First-principles data

rhombohedral CaPt₆Ga₁₂ (R-3m, No. 166) by r2SCAN => volume 17.1 Å³/atom
hexagonal RbAu₄In₆ (P-6m2, No. 187) by r2SCAN => volume 23.6 Å³/atom; vs experiment: volume = 23.05 Å³/atom (293 K, diffraction)
monoclinic Mg₂Ag₂Ga₃ (C2/m, No. 12) by r2SCAN => volume 18.4 Å³/atom
rhombohedral BaMgPdZn (R3m, No. 160) by r2SCAN => volume 26.5 Å³/atom
trigonal CsInMo₂O₈ (P-3m1, No. 164) by r2SCAN => volume 20.2 Å³/atom
tetragonal VPd₉In₂ (P4/mmm, No. 123) by r2SCAN => volume 15.5 Å³/atom
orthorhombic Hf₄Ga₃Al (Pmm2, No. 25) by r2SCAN => volume 18.6 Å³/atom
rhombohedral Tl₃Bi₃PaTe₈ (R-3m, No. 166) by r2SCAN+rVV10 => volume 36.6 Å³/atom
tetragonal CaLaPd₅Sn₂ (P4/mmm, No. 123) by r2SCAN => volume 20.9 Å³/atom
tetragonal Fe₄Al₃B₂ (P4/mmm, No. 123) by r2SCAN => volume 10.1 Å³/atom
C17H14AuClN2 (P-1) by r2SCAN+rVV10 => volume 10.4 Å³/atom
tetragonal VWRhIr (I-4m2, No. 119) by r2SCAN => volume 14.2 Å³/atom
cubic TiCoNiAl (F-43m, No. 216) by r2SCAN => volume 12.6 Å³/atom
trigonal Cs₃KTe₂O₈ (P-3m1, No. 164) by r2SCAN => volume 22.4 Å³/atom
orthorhombic LuYO₃ (Pnma, No. 62) by r2SCAN => volume 13.5 Å³/atom
cubic Rb₂GeVF₆ (Fm-3m, No. 225) by r2SCAN+U => volume 16.0 Å³/atom